[DFT-PBEsol] MgCd4ZnS6 (space group Pm), neutral F interstitial, 24-atom cell: theoretical largest gap near EF = 1.494 eV, theoretical E_gap (HOMO-LUMO) = 0.000 eV
[DFT-HSE06] Cd5OS4 (space group I-4m2), (100) surface, 8.1 Å film (remark: doubtful: the cells may differ in a second way, such as a distortion that only some of them made, so their differences needn't come from the stated change): z_max − z_min of the slab's atomic positions = 7.676 Å
[DFT-PBEsol] AgTlI2 (space group I4/mcm, No. 140): V/N = 31.9 Å^3/atom; vs experiment: volume = 33.30 Å³/atom (diffraction)
[DFT-r2SCAN] Cu3AsS4 (space group Pmn21, No. 31), W(As), substitution level 1/4: theoretical largest gap near EF = 0.272 eV; vs experiment: undoped Cu3AsS4 (enargite, Pmn21): band gap = 1.28 eV
[DFT-r2SCAN] Be12Au (space group I4/mmm, No. 139), N(i)⁰, supercell size: 52 atoms: largest displacement of a host atom = 0.478 Å
[DFT-HSE06] YPd6Cu6 (space group C2/m), Cd substituting for Pd (site 3 of 3), 1 in 12: D(E) averaged from about 0.4 eV below to about 0.4 eV above EF = 0.258 states/eV per atom
[DFT-PBEsol] Ti2V2Mn (space group Fmmm, No. 69): D(E) averaged from about 0.4 eV below to about 0.4 eV above EF = 1.379 states/eV per atom
[DFT-HSE06] pyrite-type PdN2, Ir(Pd), substitution level 1/16 (remark: doubtful: it includes the strain energy of another functional's geometry): substitution energy = 0.83 eV